At the rVV10 level, 1T-ZrTe2 [P-3m1, trigonal] (+1% uniaxial strain along [11-20]) shows a volume per atom of 32 Å^3/atom.
At the DFT (r2SCAN) level, Zn3HgTe4 [P3m1, trigonal] shows a volume per atom of 30 Å^3/atom.
At the DFT (r2SCAN) level, Al5AgY3 [P-62m, hexagonal] shows a volume per atom of 21 Å^3/atom.
According to MACE-MPA-0 (machine-learned potential), AlWO4 [Cmmm, orthorhombic] (+2.4% biaxial strain in the (010) plane) (remark: doubtful: it relaxed to a cell whose proportions differ from the given one's by over 8%) has a volume per atom of 11 Å^3/atom. Measurements on unstrained AlWO4 (C2/m) find a volume of 9.78 Å³/atom (diffraction).
At the DFT (r2SCAN) level, AlTa2C [R3m, rhombohedral] shows a volume per atom of 14 Å^3/atom.
According to vdW-DF-cx, B2 RuAl [Pm-3m] (-1% biaxial strain in the (110) plane) has a volume per atom of 13 Å^3/atom. Experimentally, unstrained RuAl (Pm-3m) has a volume of 13.39 Å³/atom (diffraction).
At the DFT (r2SCAN) level, InLuO2F2 [Pc, monoclinic] shows a volume per atom of 13 Å^3/atom.
According to SCAN+rVV10, tetragonal YOF has a volume per atom of 13 Å^3/atom. Measurements on YOF (R-3m) find a volume of 13.10 Å³/atom (diffraction).